Calculated properties

1. AgTaF6 (space group P42/mcm): r²SCAN E_form -2.97 eV atom⁻¹
2. Mn7CuO8 (space group P4/mmm), on the lattice of Mg7CuO8: GGA-PBEsol polycrystalline shear wave velocity 2.663 km s⁻¹, Debye temperature from elastic constants 424.6 K
3. Ba2SnTe3 (space group C2/c), at 4.5 GPa: GGA-PBEsol computed lowest direct bandgap 1.291 eV
4. HfZr2PdNi3As4 (space group Pm): r²SCAN density of states N(E) averaged over approximately EF ± 0.4 eV 0.313 states/eV per atom
5. La3LuBiSb3 (space group Amm2), +1.5% biaxial strain in the (001) plane: BEEF-vdW computed band gap Eg 0.00 eV
6. CaBi2HfO6 (space group P-6m2): rSCAN computed lowest direct bandgap 0.941 eV
7. InNbO4 (space group P-1): HSE ΔE vs. P2/c order 73.82 meV per atom
8. Mo2Pt2S5Te3 (space group P3m1): rVV10 E_form -0.20 eV atom⁻¹
9. AgCu3Al6 (space group P3m1): mBEEF V/N 15.2 Å³/atom
10. PdNi3Ge2 (space group P3m1): r²SCAN density of states N(E) averaged over approximately EF ± 0.4 eV 0.501 states/eV per atom
11. Ag5PO4Te (space group P4/nmm): HSE E_form -0.94 eV atom⁻¹
12. Co4IrRhSi2 (space group P-4m2): GGA-PBEsol total magnetic moment per atom 0.72 μ_B/atom
13. W2TiSiC4 (space group P3m1): GGA-PBEsol minimum optical phonon frequency ω_min at the Γ point (imaginary modes negative) 62.62 cm^-1
14. PbSi4C4Sn (space group Cm): PET-MAD-S 1.6 (machine-learned potential) minimum optical phonon frequency ω_min at the Γ point (imaginary modes negative) 54.69 cm^-1
15. LiUFe4P4 (space group Cmmm): optB88-vdW density of states N(E) averaged over approximately EF ± 0.2 eV 0.717 states/eV per atom
16. LiAgIn2Se4 (space group Ama2): sX-LDA (remark: doubtful: it includes the strain energy of another functional's geometry) ΔE vs. I-4 order 55.91 meV per atom
17. Ti3TaCo4 (space group R-3m): r²SCAN (remark: doubtful: the cells may be in different spin or electronic states, so their differences needn't come from the stated change) V/N 13.2 Å³/atom
18. Zr2NiRu (space group Pmc21): r²SCAN density of states N(E) averaged over approximately EF ± 0.2 eV 0.522 states/eV per atom
19. CsSbF4 (space group C2), on the lattice of CsAsF4: HSE computed lowest direct bandgap 5.625 eV
20. Li2BaSiO4 (space group I-42m), -2% biaxial strain in the (100) plane: B3PW91 computed lowest direct bandgap 6.886 eV, median energy of optical excitations 13.19 eV
21. La2PbI2 (space group R-3m), +0.5% biaxial strain in the (001) plane: rev-vdW-DF2 computed band gap Eg 0.29 eV
22. CoMoIrRh (space group Pmmm): r²SCAN mass density 14.01 g cm⁻³, ⟨dNN⟩ 2.651 Å, cell length a 3.723 Å, lattice constant b 3.776 Å, unit-cell parameter c 3.794 Å, average Co-site bond length (12 nearest neighbors) 2.662 Å
23. Y5P4Sb (space group R-3m): vdW-DF2 (remark: doubtful: it includes the strain energy of another functional's geometry) E_form -1.58 eV atom⁻¹
24. AgInTeSe (space group Pc), P1 order with 50% unlike pairs: optPBE-vdW (remark: doubtful: it includes the strain energy of another functional's geometry) ΔE vs. I212121 order 4.286 meV per atom
25. CsLi2Cl3 (space group P-4m2): HSE (remark: doubtful: two programs disagree under PBEsol) conduction-band effective mass 0.42 m_0
26. post-perovskite MgGeO3 (space group Cmcm), +1% biaxial strain in the (001) plane: HSE computed band gap Eg 4.52 eV; vs experiment: unstrained MgGeO3 (Pbca): optical gap 5.68 eV (polycrystal, 295 K, diffuse reflectance)
27. CaAu2SiSe4 (space group I222): GGA-PBEsol (remark: doubtful: it relaxed to a cell whose proportions differ from the given one's by over 8%) minimum optical phonon frequency ω_min at the Γ point (imaginary modes negative) 18.94 cm^-1, average high-frequency dielectric constant 8.065, directionally averaged long-wavelength refractive index 2.840
28. CuAlO2 (space group I-42d): GGA-PBEsol E_form -1.90 eV atom⁻¹
29. GdSH (space group P-6m2): MACE-MPA-0 (machine-learned potential) bulk elastic modulus 85 GPa
30. BaAg2SiO3Se (space group Cmm2), +1% biaxial strain in the (100) plane: r²SCAN elastic strain energy 0.955 meV per atom, average in-plane stress (tensile positive) 0.844 GPa
31. Cs2Te5 (space group C2/m): r²SCAN conduction-band effective mass 0.31 m_0
32. GaSCl (space group R3m): HSE06+D3 computed band gap Eg 3.93 eV